InAl3Sb4 [R3m] / DFT (PBEsol) / computed band gap 0.8 eV
RbK4AgO2Te [P4/mmm] / r2SCAN meta-GGA / volume 31 Å³ per atom
HfPdZn2 [F-43m] / DFT (PBEsol) / elastic constant C44 60.24 GPa / Drude plasma energy (mean over directions) 4.089 eV / resistivity times mean free path, ρλ (mean over directions) 15.88 10⁻¹⁶ Ω m² / Poisson's ratio (Hill average) 0.413
ε-InSe [P-6m2] / r²SCAN+D3(BJ) / volume 30 Å³ per atom
Au2ZnGeTe4 [I-4] / HISS / computed smallest direct gap 0.447 eV / hole mass (harmonic mean over directions) 0.093 m_e
In2AlAsSb2 [I-4m2], (001) biaxial strain, ε = +1.5% / r2SCAN meta-GGA / computed smallest direct gap 0.394 eV
Ti4Zn [I4/mmm], -1.2% biaxial strain in the (100) plane / PBEsol+DMFT / computed band gap 0.0 eV
MoPt2-type VNi2, (010) biaxial strain, ε = +1.6% / DFT (PBEsol) / volume 11 Å³ per atom [experiment: unstrained VNi2 (Immm): volume 11.57 Å³/atom (diffraction)]
HfAl5 [Cmmm], [001] axis strained uniaxially by +1% / PET-OMat-S (machine-learned potential) / volume 17 Å³ per atom
LaInAlGe2 [P3m1] / PET-OMat-S (machine-learned potential) / elastic constant C44 38.36 GPa / Poisson's ratio (Hill average) 0.279 / longitudinal speed of sound in a polycrystal 4.050 km/s / transverse speed of sound in a polycrystal 2.243 km/s / elastic Debye temperature 254.7 K
BaYB2O6 [R-3] / HISS / computed band gap 0.0 eV
SrCu2SiS3Se [P1], (001) biaxial strain, ε = +1.6% / mTASK / computed band gap 2.6 eV
TaSe2 [R-3m], strained +3.38% in shear between [1-100] and [11-20] / HSEsol+SOC / density of states within about 0.2 eV of the Fermi level 0.480 states/eV per atom / mean Fermi velocity 5.679 10⁵ m/s
CsCa2TaO5 [Immm] / r²SCAN+D3(BJ)-ATM / static dielectric constant 24
PtAu2Zn3 [P4/mmm], using the NiAu2Zn3 cell parameters / HSE06 hybrid DFT / density of states within about 0.2 eV of the Fermi level 0.230 states/eV per atom
Cd3Zn2Sn [P4/mmm] / vdW-DF-cx (remark: doubtful: it includes the strain energy of another functional's geometry) / formation energy 0.1 eV per atom